Formula & Space group & System & Functional & Result & measured \\
\hline
La₅RhGa₂ & Pbam, No. 55 & - & r²SCAN+rVV10 & total magnetic moment per atom 0.00 μB/atom & - \\
Sc₂Ir₃Ga₉ & Cmcm, No. 63 & - & Meep, on r²SCAN & ER of the wire-grid polarizer (WGP) at 365 nm 37.5 dB; wire-grid transmission for the passed polarisation at 365 nm 64 % & - \\
potassium metathioborate & R3̄c, No. 167 & - & r2SCAN & volume 24.9 Å³ per atom & volume 24.41 Å³/atom (diffraction) \\
PrCoBN & P4/nmm, No. 129 & - & r2SCAN & E_f -0.94 eV/atom & - \\
Ag₂GeTe₂S & Cmc2₁, No. 36 & (100) surface plane & r²SCAN+rVV10 & surface energy σ 0.22 J m-2 & - \\
aluminum tetraoxycarbide & Cmc2₁, No. 36 & - & r2SCAN & κ_lat along the a axis at room temperature from the phonon Boltzmann equation in r2SCAN 59.72 W/mK; lattice thermal cond. κ_latt ∥ b (T = 300 K, r2SCAN, Boltzmann eq.) 37.01 W/mK; lattice thermal conductivity along the c axis at room temperature (BTE, r2SCAN) 46.31 W/mK; phonon mean-free-path at a normalised accumulated thermal conductivity of 0.5 at room temperature (Peierls–Boltzmann equation, r²SCAN) 198.2 nm; isotropic average of the lattice thermal conductivity tensor at room temperature without isotopic disorder (phonon Boltzmann equation, r2SCAN meta-GGA) 47.77 W/mK; r2SCAN BTE 4ph share of heat-carrying phonon scattering at room temperature 3.3 % & - \\
Y₂Tl₃ & P4/m, No. 83 & (100) surface plane & r2SCAN & surface energy σ 0.83 J m-2 & - \\
Ho₃Fe₄Ge₄ & Immm, No. 71 & (001) surface plane & r2SCAN & surface energy σ 1.55 J m-2 & - \\